crystal  symmetry  case  functional  calculated VBM–CBM gap [eV]  measured
Mn2Co4SiP  P4/mmm  -  r2SCAN  0.00  -
ZrPb$_3$O$_5$  P$\bar{1}$  spin polarization neglected  r2SCAN+rVV10  1.59  -
RbTlBr4  I41/a  -  DD-r2SCANH with spin-orbit coupling  4.04  -
CoCrLaSi$_2$  P4/nmm  -  r2SCAN  0.00  -
Th$_2$NaB$_3$N$_6$  P$\bar{1}$  -  r2SCAN+rVV10  2.53  -
NbSiSb  P4/nmm  spin polarization neglected  r2SCAN+rVV10  0.00  -
Ca$_2$Bi$_2$P$_3$O$_{12}$Cl  P1  -  r2SCAN+rVV10  4.32  -
WAlBaNaO$_6$  P1  -  HSE06  4.75  -
3R-CrAgO$_2$  -  -  r2SCAN+U  2.04  band gap = 1.68 eV
Sb$_2$B$_3$N$_3$TeBr  P321  -  HSE06  1.02  -
CdK$_4$AsP  P2$_1$/m  -  HSE06  1.35  -
Ga$_5$As$_3$P$_2$  Cmc2$_1$  -  HSE06  1.66  GaAs0.6P0.4 (alloy, F-43m): band gap = 1.91 eV (300 K)
PbRb$_2$Sn  C2/c  -  HSE06  0.91  -
ScBeCF  P63mc  -  r2SCAN  2.50  -
CoNaH$_4$  Cmcm  -  r2SCAN  0.68  -
In$_2$MnZnCu$_2$O$_6$  Pm  -  r2SCAN+U  0.61  -
CdCa$_3$Se$_4$  Pm$\bar{3}$m  -  HSE06  0.42  -
Ge3N4  P21/m  -  HSE06  1.98  -
TiGaBiS$_5$  C2/m  -  r2SCAN+rVV10  0.00  -
alpha-Fe$_2$O$_3$  R$\bar{3}$c  -  r2SCANh  2.86  band gap = 2.0 eV (hematite (corundum type), literature experiment)
TiBaP$_2$  I$\bar{4}$2d  -  r2SCAN  1.16  -
IrNiMnScY  C2  -  r2SCAN  0.00  -
Co$_2$Ba$_2$O$_5$  P2$_1$  -  r2SCANh  2.31  -
Al$_2$Be$_3$C$_3$  R$\bar{3}$m  -  r2SCAN  1.35  -